C₆H₆N₂OS₂ (space group #4) was studied in rVV10, where its mean atomic volume equals 11.2 A^3/atom. Experiment gives it a volume of 11.79 Å³/atom (203 K, diffraction). Y2C3N6 (space group C2/m) (+1.2% biaxial strain in the (001) plane) was studied in PBEsol, where its mean atomic volume equals 12.7 A^3/atom. AgPt₄CoRu₂ (space group #123) was studied in HISS (remark: doubtful), where its mean atomic volume equals 15.2 A^3/atom. Within rVV10, C₁₂H₄F₄Cl₂Se₂ (space group #2) (ε_[010] = -0.5%, uniaxial) (remark: doubtful) is found to have a CBM effective mass of 5.93 mₑ. Co₄NbTi₂Ge₄ (space group #71) (+0.75% equibiaxial strain in (010)) was studied in r2SCAN, where its maximum first-shell Ti–neighbour separation r_max equals 2.767 Å and its (010) out-of-plane strain equals -0.598 %. Within r2SCAN, Sn₅MgTe₆ (space group #12) is found to have a mean atomic volume of 31.5 A^3/atom. Fr4NaAg3S4 (space group C2/m) (at 4 GPa) was studied in PBEsol, where its mean atomic volume equals 28.8 A^3/atom. Within PBEsol, ZnCu₂Ag₆ (space group #69) is found to have a lowest Γ-point phonon frequency excluding acoustic modes (imaginary reported as negative) of 76.07 1/cm. Within r2SCAN+D3(BJ), C6H12S2 (space group P-1) (at 0.5 GPa) is found to have a mean atomic volume of 9.4 A^3/atom. Zn9Te2SeC9 (space group P-62m) was studied in rSCAN, where its average DOS within approximately ±0.4 eV of the Fermi level equals 0.298 states/eV per atom. Within PBEsol, Ni₄PdCo₃ (space group #12) (under 2.5 GPa) is found to have an average DOS within approximately ±0.2 eV of the Fermi level of 1.117 states/eV per atom, a spin polarisation of the electronic states near the Fermi level of -71.77 % and a largest atomic spin magnetic moment of 1.713 Bohr magnetons. MoVB₂ (space group #38) was studied in PBEsol, where its formation energy per atom equals -0.75 eV atom⁻¹. HgZr₄Hf (space group #123) was studied in PET-OMat-S (machine-learned potential), where its bulk modulus B_0 equals 90 GPa. Within PBEsol, Zn₂AgMgTe₄ (space group #40) is found to have an average DOS within approximately ±0.4 eV of the Fermi level of 0.384 states/eV per atom, a G_H of 11.46 GPa, an E_VRH of 31.73 GPa, a ν (Hill average) of 0.385, an aggregate compressional wave velocity V_P of 3.362 km s⁻¹ and a v_t (polycrystal) of 1.456 km s⁻¹. Within rev-vdW-DF2, HgF (space group I4/mmm) is found to have a calculated band gap of 1.60 eV. Within PBEsol, Ba2Co3Sb2O2 (space group I4/mmm) is found to have a crystallographic density D_x of 7.136 g cm⁻³, a mean nearest-neighbour distance of 2.339 Å, an a of 3.939 Å, a unit-cell edge length c of 21.81 Å and an average Co-site bond length (first coordination sphere) of 2.491 Å.